First-principles data

At the PBEsol+SOC level, La2MnZnN [P4/mmm, tetragonal] shows a net moment of 0.00 μB/atom.
According to r²SCAN+D3(BJ)-ATM, YScGeO5 [C2/c] has a mean electron mass of 0.47 m_e.
According to PBEsol, RhNiAl2 [Cmmm, orthorhombic] has a density of states within about 0.2 eV of the Fermi level of 0.533 states/eV per atom, a mean Fermi velocity of 5.066 10⁵ m/s, a Drude plasma energy (mean over directions) of 5.947 eV and a resistivity times mean free path, ρλ (mean over directions) of 8.558 10⁻¹⁶ Ω m².
According to vdW-DF2, Rb4KAgTe2H2 [I4/mmm, tetragonal] has a hole mass (harmonic mean over directions) of 0.577 m_e, a shear modulus (Hill average) of 9.85 GPa, a Young's modulus (Hill average) of 24.47 GPa, a highest zone-centre vibration of the computed cell of 1155 cm⁻¹, a Poisson's ratio (Hill average) of 0.242 and a longitudinal speed of sound in a polycrystal of 2.808 km/s.
According to PET-OMAD-S (machine-learned potential), HfNbWAl9 [Fmm2, orthorhombic] has a volume of 15.7 Å³/atom.
In experiments on GeO2 (P42/mnm), the band gap is 4.68 eV (rutile, 10 K, optical absorption). According to PBEsol+U, rutile GeO2 [P42/mnm] has a computed smallest direct gap of 1.565 eV.
According to optB88-vdW, PSe2 [C2, monoclinic] has a volume of 26.2 Å³/atom.
According to r2SCAN, Y2ScInN4 [P4/mmm, tetragonal] ((001) in-plane biaxial strain of -1.5%, no out-of-plane cell relaxation) has an energy relative to the unstrained cell of 9.008 meV/atom and a mean in-plane stress, positive in tension of -7.088 GPa.
At the PBEsol level, Au2AgGa [P4/mmm, tetragonal] shows a lowest optical phonon at the zone centre (negative if imaginary) of 55.92 cm⁻¹.
At the PBEsol level, LaZnCu4 [F-43m, cubic] (with the lattice vectors of LaAuCu4) shows a density of states within about 0.2 eV of the Fermi level of 0.498 states/eV per atom, a Drude plasma energy (mean over directions) of 4.219 eV and a resistivity times mean free path, ρλ (mean over directions) of 12.47 10⁻¹⁶ Ω m².
At the PBEsol level, In2MnZnF6 [Fm-3m] shows a volume of 14.4 Å³/atom.
According to PBEsol, In2LuAlSe5S [P1, triclinic] (remark: doubtful) has a mean electronic relative permittivity of 10.42 and a long-wavelength refractive index (mean over directions) of 3.228.